| Formula | Space group | Case | Method | Result | observed |
|---|---|---|---|---|---|
| MoSeTe | P63mc | sheet, 1 layer | PBE+D3(BJ) | formation energy from the elements -0.34 eV/atom | - |
| InGaSb2 | P3m1 | (11-20) surface, 4.5 Å film | PBEsol | mean nearest-neighbour distance 2.649 angstrom; height difference between the highest and lowest nuclei in the film 3.028 angstrom; smallest interatomic separation 2.605 angstrom | - |
| CoRu(11-20) slab | R-3m | 6.4 Å film | LDA | density of states within about 0.2 eV of the Fermi energy 1.556 states/eV per atom; degree of spin polarisation around EF -9.19 %; largest on-site spin moment 1.352 μB | - |
| W2Se3Te | P-3m1 | neutral Te self-interstitial (Te(i)), 36-atom cell | B3LYP | theoretical maximum bandgap in the neighbourhood of the Fermi energy 1.345 eV; theoretical gap between the highest occupied and lowest unoccupied levels 1.345 eV | - |
| SnPtS2Se2 | P3m1 | neutral Sn self-interstitial (Sn(i)), 24-atom cell | PBE+D3(BJ) | maximum displacement of a host atom from its unrelaxed position 1.787 angstrom | - |
| MgCd5Se3Te3 | P3m1 | P-on-Te substitution (P(Te)) (next to 3 Cd and 1 Mg), 1 in 9 | SevenNet-l3i5 (machine-learned potential) | substitutional energy 0.98 eV | - |
| 2H-PbI2 | P-3m1 | Sb substituting for Pb, under -0.75% of biaxial strain in the (0001) plane, 1 in 9 | MACE-MPA-0+D3(BJ) (machine-learned potential) | substitutional energy 1.36 eV | - |
| WMoS4 | P-6m2 | Sb-on-W substitution (Sb(W)), 1 in 4 | PET-OMAD-S+D3(BJ) (machine-learned potential) | substitutional energy 5.53 eV | - |
| petříčekite (CuSe2) | - | (100) surface plane, 12.4 Å film | PET-OMat-S (machine-learned potential) | E_surf 0.39 J/m2 | - |
| PtS2 | P-3m1 | free-standing 2D crystal, 4 layers | PBEsol | valence band maximum below the vacuum level 5.11 eV | - |
| Cd2Zn3S4Se | R3m | As-on-S substitution (As(S)) (site 1 of 4), 6.25% As | r2SCAN | a-axis length 3.968 angstrom; lattice parameter c 49.66 angstrom; ⟨dNN⟩ (dopant site, 4-fold coordination) 2.523 angstrom; per-atom volume change ΔV/V0 0.536 % | - |
| CdFeO2 | R-3m | neutral vacant O site (Va(O)), 28-atom cell | PBE | density of states within about 0.4 eV of the Fermi energy 0.475 states/eV per atom; degree of spin polarisation around EF -91.11 %; total spin moment per cell 28 μB; largest on-site spin moment 3.719 μB | - |
| Mg6SiGe2 | Immm | - | HSE06 | theoretical VBM–CBM gap 0.58 eV | - |
| SrAg2Si2 | I4/mmm | neutral Si vacancy, 25-atom cell | PBE | density of states within about 0.4 eV of the Fermi energy 0.349 states/eV per atom | - |
| YInV2O8 | I-4 | - | PBE+U | volume per atom 11.9 Å³/atom | - |
| CrCl3 | P3212 | - | rev-vdW-DF2 | theoretical VBM–CBM gap 1.66 eV | CrCl3 (monoclinic layered, C2/m): optical gap = 3.1 eV (optical transmission) |
| LaPt2GeSi | P4/nmm | Ir-on-Pt substitution (Ir(Pt)) (4-fold site), 12.5% Ir | PBE | density of states within about 0.4 eV of the Fermi energy 0.519 states/eV per atom | - |
| MnSe2O6 | P2_1/c | - | WC | largest on-site spin moment 2.672 μB | - |
| gamma-MoC | - | - | LDA | density of states within about 0.4 eV of the Fermi energy 0.230 states/eV per atom | - |
| wurtzite ZnSe | P63mc | - | PBE | a-axis length 4.043 angstrom; lattice parameter c 6.640 angstrom; ρ_calc 5.099 g/cm^3; mean nearest-neighbour distance 2.479 angstrom; smallest interatomic separation 2.479 angstrom | a = 3.996 Å (wurtzite, 298 K, metastable phase), density = 5.282 g/cm³ (wurtzite, X-ray density) |
| InAl2N2P(11-20) slab | P3m1 | 6.9 Å film | PBEsol | theoretical VBM–CBM gap 0.52 eV | - |
| AlBN2 | P-4m2 | Pb-on-Al substitution (Pb(Al)), 1 in 8 | PET-OMat-S (machine-learned potential) | substitutional energy 7.46 eV | - |
| HgTeWO6 | P-42_1m | - | HSE06@PBE | theoretical VBM–CBM gap 3.76 eV | - |
| Ag6AlBi | Pmm2 | Mg-on-Al substitution (Mg(Al)), 1 in 4 | PBE | substitutional energy -0.45 eV | - |